DFT results

HSEsol predicts that N1 Sc1 Zr1 in #187 (+1.5% (11-20) biaxial strain) has a calculated energy band gap of 0.00 eV. HSE12s predicts that Fe1 Ga5 Hf1 in #123 has a V/N of 15.8 Å³ per atom. hybrid DFT (HSE06) predicts that chalcopyrite zinc germanium phosphide (-1.5% biaxial strain in (001), no Poisson relaxation) has a calculated energy band gap of 1.88 eV. As measured, unstrained ZnGeP2 (I-42d) has a band gap of 2.05 eV (experimental pseudodirect gap quoted from Landolt-Börnstein). PBEsol+DMFT gives La1 Ni2 P2 in #139 (+2% (001) biaxial strain) a maximum long-time d-shell magnetic moment in the paramagnetic phase of 0.043 μ_B, a largest instantaneous d-shell magnetic moment of 0.983 μ_B and a QP mass enhancement of 1.188.